1. Ca3ThTl2Pb6 (#164): r2SCAN, intrinsic part, bands filled at 300 K spin-Hall conductivity (SHC) at the r²SCAN level 541 ħ/e S/cm, unconventional spin Hall conductivity (r²SCAN, spin polarisation along the spin flow) 281 ħ/e S/cm
2. Ca9La6Mg4Ag20Au6Te15 (#123): DFT (PBEsol) formation energy per atom -0.86 eV per atom
3. YMg3Pd4GeSb3 (#215): r2SCAN+rVV10, from the optical spectrum plasma frequency of the conduction electrons 4.16 eV
4. monoclinic europium orthosilicate: DFT (r2SCAN) net magnetization 2.00 Bohr magnetons per atom [experiment: Eu2SiO4 (orthorhombic, Pnma): saturation moment per atom = 1.71 μB (powder, 0 K)]
5. NaCl-type dysprosium arsenide: DFT (PBEsol) shear modulus 56 GPa, Young's modulus E 138 GPa
6. Be4TeO7 (#216), temperature: 300: Boltzmann equation in PET-MAD, on a structure that the potential relaxed and DFT didn't proportion of lattice thermal conductivity due to interband phonon tunnelling at room temperature (Boltzmann transport, machine-learned interatomic potential) 1.00 %, fractional four-phonon scattering rate Γ4/Γ_tot of heat-carrying phonons at room temperature from the Boltzmann transport equation (BTE) using an ML interatomic potential 3.0 %, cutoff MFP giving half of the total lattice thermal conductivity at room temperature by the BTE with a machine-learned force field 135.3 nm, κ_lat (a axis, 300 K, MLIP-BTE) 66.88 W/m-K, lattice thermal conductivity along the b axis at room temperature from the Boltzmann transport equation with a machine-learning potential 66.88 W/m-K, lattice thermal conductivity along the c axis at room temperature (BTE, MLIP) 66.88 W/m-K
7. Y4Bi3Te3 (#99): r2SCAN+rVV10 bulk modulus 51 GPa
8. Nd2CuO4 (Cmce): r2SCAN+U (remark: 4f moments left out) maximum local magnetic moment 0.61 μ_B, spontaneous magnetization 0.00 T, energy of the lowest non-ferromagnetic order relative to the ferromagnetic state -181 meV per magnetic atom [experiment: Nd2CuO4 (I4/mmm): ordered moment = 1.3 μB (for Nd, roughly, at 0.4 K, by neutron scattering, on a single crystal)]
9. NaZnSnSb (#19): r2SCANh atomic volume 26.4 Å^3/atom
10. Ba3Ca2Ge2N6 (#12): DFT (r2SCAN) density 5.12 g/cm3, decomposition energy ΔEd (compound minus competing phases) 30 meV/atom, cohesive energy (E_coh) 4.40 eV per atom
11. chalcopyrite-type zinc tin phosphide: hybrid DFT (HSE06) assured HSE06 complexity factor for holes 1.9, assured DOS mass md* for holes from HSE06 0.76 mₑ, HSE06 Fermi surface complexity factor for electrons 0.9, smallest principal electron effective mass (HSE06) 0.12 mₑ, effective mass m* of electrons along the axis of largest mass from the HSE06 hybrid functional 0.12 mₑ, smallest HSE06-calculated vertical energy difference between the electron band and the next band near the CB edge 0.25 eV
12. Ta3Zn2GaC (#227): DFT (r2SCAN) shear modulus 123 GPa, Young's modulus E 306 GPa